optB88-vdW predicts that AgInTe2 [I-42d] has an enthalpy of formation of -0.23 eV atom⁻¹. Experimentally, it has a formation enthalpy of -123 kJ/mol.

r2SCAN+D4 predicts that Al2O4Sr [P21, #4] has an enthalpy of formation of -3.35 eV atom⁻¹. When it is measured, the formation enthalpy is -2340.5 kJ/mol, or -3.4654 eV/atom (298 K).

PBE predicts that Au3Tm [Pmmn, #59] has an enthalpy of formation of -0.74 eV atom⁻¹.

r2SCAN0 gives B20 MnSi [P213, #198] an enthalpy of formation of 0.10 eV atom⁻¹. When MnSi (P213) is measured, the formation enthalpy is -14.48 kcal/mol, or -0.314 eV/atom (298 K).

PBEsol predicts that cubic ClNaO3 has an enthalpy of formation of -0.76 eV atom⁻¹. Experiment gives ClNaO3 (P213) a formation enthalpy of -365.77 kJ/mol, or -0.75819 eV/atom (298 K).

r2SCAN+rVV10 predicts that rock-salt HfN [Fm-3m] has an enthalpy of formation of -1.97 eV atom⁻¹. When it is measured, the formation enthalpy is -373.6 kJ/mol (298.15 K).

PET-OMATPES (a learned potential that was trained on r2SCAN), at its own relaxed structure and not DFT's predicts that UO2 [Fm-3m] has an enthalpy of formation of -3.69 eV atom⁻¹. Measurements on it find a formation enthalpy of -270 kcal/mol (298 K).

vdW-DF-cx gives rutile CrO2 an enthalpy of formation of -2.02 eV atom⁻¹. Measurements on it find a formation enthalpy of -598 kJ/mol (298 K).

HSE06+D3 gives cubic BaF2 [Fm-3m, #225] an enthalpy of formation of -4.12 eV atom⁻¹. In the lab, it shows a formation enthalpy of -287 kcal/mol (fluorite type, 298 K).

r2SCAN+rVV10 gives lorándite AsS2Tl an enthalpy of formation of -0.33 eV atom⁻¹.

revPBE gives B3CsGeO7 [Pna21, #33] an enthalpy of formation of -2.12 eV atom⁻¹.

PBEsol gives Magnéli phase O9V5 [P-1, #2] an enthalpy of formation of -2.42 eV atom⁻¹. As measured, it has a formation enthalpy of -3393 kJ/mol (powder, 298.15 K, combustion calorimetry).

r2SCANh gives kesterite Cu2GeS4Zn an enthalpy of formation of -0.61 eV atom⁻¹.

PBE+D3 predicts that Ba3Ho2P4S16 [Pbcn] has an enthalpy of formation of -1.25 eV atom⁻¹.

r2SCAN+D4 predicts that FeB-type LaSi [Pnma, #62] has an enthalpy of formation of -0.81 eV atom⁻¹. As measured, LaSi (Pnma) has a formation enthalpy of -130 kJ/mol (298 K).

vdW-DF2 gives orthorhombic GaLiSe2 an enthalpy of formation of -0.96 eV atom⁻¹.

MS2 gives Ag2KS4Sb [I-42m, #121] an enthalpy of formation of -0.38 eV atom⁻¹.

r2SCAN+D3 gives LaNiO2 [P4/mmm] an enthalpy of formation of -2.48 eV atom⁻¹.

r2SCANh predicts that cubic AsB [F-43m, #216] has an enthalpy of formation of -0.12 eV atom⁻¹.

BLYP predicts that rutile F2Zn [P42/mnm, #136] has an enthalpy of formation of -2.39 eV atom⁻¹. Measurements on it find a formation enthalpy of -764.4 kJ/mol (298 K, fluorine bomb calorimetry).

PBEsol gives chalcopyrite GeP2Zn an enthalpy of formation of -0.21 eV atom⁻¹. Measurements on GeP2Zn (I-42d) find a formation enthalpy of -96.7 kJ/mol, or -0.251 eV/atom.

AM05 gives A15 V3Sn [Pm-3n] an enthalpy of formation of -0.12 eV atom⁻¹. When it is measured, the formation enthalpy is -66.9 kJ/mol, or -0.173 eV/atom (cubic, 298 K).

AM05 gives Heusler MnRu2Si [Fm-3m, #225] an enthalpy of formation of -0.49 eV atom⁻¹.

PBE+D3 predicts that β′-AlNi2Ti has an enthalpy of formation of -0.65 eV atom⁻¹.

PBE+D3 gives Cs2P2Se6Sn [P21/c, #14] an enthalpy of formation of -0.60 eV atom⁻¹.

rVV10 predicts that pyrophanite (MnTiO3) [R-3] has an enthalpy of formation of -2.59 eV atom⁻¹. Experiment gives MnTiO3 (R-3) a formation enthalpy of -1354 kJ/mol (298 K).

B3LYP predicts that Hg3Se4Tl2 [C2/c, #15] (remark: it relaxed far from the starting structure) has an enthalpy of formation of -0.31 eV atom⁻¹.

revPBE+D3 predicts that O5S2Sm2Ti2 [I4/mmm, #139] has an enthalpy of formation of -2.87 eV atom⁻¹.

MS2 gives NaNO2 [Imm2] an enthalpy of formation of -0.87 eV atom⁻¹. Experimentally, it has a formation enthalpy of -359.4 kJ/mol (298 K).

B3LYP predicts that mohite (Cu2S3Sn) has an enthalpy of formation of -0.45 eV atom⁻¹. When it is measured, the formation enthalpy is -263.8 kJ/mol (powder, measured enthalpy of 2CuS + SnS reaction).

PBE+D3 gives RbSb [P212121, #19] an enthalpy of formation of -0.41 eV atom⁻¹. In the lab, it shows a formation enthalpy of -0.5182 eV/atom (298.15 K, National Bureau of Standards selected value).

r2SCAN predicts that Laves phase CsBi2 [Fd-3m] has an enthalpy of formation of -0.41 eV atom⁻¹.